First-principles data

B2PSb (space group No. 160)
functional: MACE-MPA-0 (machine-learned potential)
average volume per atom: 15.1 Å³ per atom

YPd2Si2 (space group I4/mmm)
functional: PBE
average volume per atom: 17.2 Å³ per atom

titanium monoaluminide (space group No. 187), 3 + 3 superlattice
functional: r²SCAN
average volume per atom: 16.6 Å³ per atom

O3-sodium cobalt oxide, +0.5% biaxial strain in the (0001) plane
functional: LDA
average volume per atom: 8.9 Å³ per atom

hcp Mg (space group P63/mmc), +3% biaxial strain in the (10-10) plane
functional: PBE
average volume per atom: 23.5 Å³ per atom
observed: unstrained Mg (P63/mmc): volume = 23.79 Å³/atom (diffraction)

Ga2AlP3 (space group No. 119)
functional: PBE
average volume per atom: 21.2 Å³ per atom

L12 Au3Ag
functional: r²SCAN
average volume per atom: 17.4 Å³ per atom

Ti2CGe MAX phase (space group No. 194), +3% biaxial strain in the (0001) plane
functional: PBEsol
average volume per atom: 13.5 Å³ per atom

face-centered tetragonal indium metal, +2.4% uniaxial strain along [100]
functional: PBE+D3
average volume per atom: 26.6 Å³ per atom
observed: unstrained In (I4/mmm): volume = 26.14 Å³/atom (diffraction)

calcium dichloride (space group No. 225)
functional: PBE+D3
average volume per atom: 25.3 Å³ per atom
observed: CaCl2 (Pnnm): volume = 28.09 Å³/atom (diffraction)

TiTaRu2 (space group No. 187)
functional: PET-OMAD-S (machine-learned potential)
average volume per atom: 15.0 Å³ per atom

TaNb2B6 (space group No. 166)
functional: PBE
average volume per atom: 9.2 Å³ per atom

rock-salt SrSe (space group Fm-3m)
functional: PBEsol
average volume per atom: 29.9 Å³ per atom
observed: volume = 30.23 Å³/atom (diffraction)

WMoIrPt (space group No. 25)
functional: PET-OMat-S (machine-learned potential)
average volume per atom: 15.2 Å³ per atom

hexagonal vanadium diboride, at 5 GPa
functional: r²SCAN
average volume per atom: 7.6 Å³ per atom
observed: VB2 (P6/mmm) at ambient pressure: volume = 7.82 Å³/atom (diffraction)

cubic boron monoarsenide (space group No. 216)
functional: MS2
average volume per atom: 13.6 Å³ per atom
observed: volume = 13.63 Å³/atom (diffraction)

hexagonal nickel monotelluride
functional: vdW-DF-cx
average volume per atom: 18.5 Å³ per atom
observed: volume = 18.45 Å³/atom (diffraction)

nickel disilicide (space group No. 225), at 10 GPa
functional: PBE
average volume per atom: 12.7 Å³ per atom
observed: NiSi2 (Fm-3m) at ambient pressure: volume = 13.17 Å³/atom (diffraction)

hexagonal close-packed elemental sodium
functional: PBEsol
average volume per atom: 36.4 Å³ per atom
observed: volume = 37.81 Å³/atom (5 K, diffraction)

CsCl-type PdMg
functional: SevenNet-0 (machine-learned potential)
average volume per atom: 16.2 Å³ per atom
observed: volume = 15.19 Å³/atom (diffraction)

Ge3Si (space group P-4m2), +1.5% biaxial strain in the (001) plane
functional: Tersoff (force field)
average volume per atom: 22.4 Å³ per atom

KTaO3 (space group Pm-3m), -1.5% uniaxial strain along [001]
functional: rVV10
average volume per atom: 12.9 Å³ per atom
observed: unstrained KTaO3 (Pm-3m): volume = 12.69 Å³/atom (298 K, diffraction)

TaWN (space group No. 129)
functional: LDA
average volume per atom: 12.0 Å³ per atom

Li2AlZn (space group No. 216), 1 + 1 superlattice
functional: PET-MAD-S 1.6 (machine-learned potential)
average volume per atom: 14.7 Å³ per atom

ruthenium diboride (space group No. 70)
functional: PBE
average volume per atom: 9.0 Å³ per atom
observed: RuB2 (Pmmn): volume = 8.97 Å³/atom (diffraction)

CsCl-type cobalt monoaluminide, +2.25% biaxial strain in the (111) plane
functional: EAM (force field)
average volume per atom: 13.5 Å³ per atom

BaV2H2 (space group No. 164)
functional: MACE-MPA-0 (machine-learned potential)
average volume per atom: 17.9 Å³ per atom

platinum monogermanide (space group No. 186)
functional: optB88-vdW
average volume per atom: 18.5 Å³ per atom
observed: PtGe (Pnma): volume = 16.14 Å³/atom (diffraction)

AgCu2In (space group P-6m2)
functional: PBEsol
average volume per atom: 17.3 Å³ per atom

cooperite (platinous sulfide), at 8 GPa
functional: r²SCAN
average volume per atom: 17.7 Å³ per atom
observed: PtS (P42/mmc) at ambient pressure: volume = 18.36 Å³/atom (diffraction)

CaNi2P2 (space group No. 139)
functional: r²SCAN
average volume per atom: 14.1 Å³ per atom

Hf2NbC2N (space group P3m1)
functional: PBEsol
average volume per atom: 11.6 Å³ per atom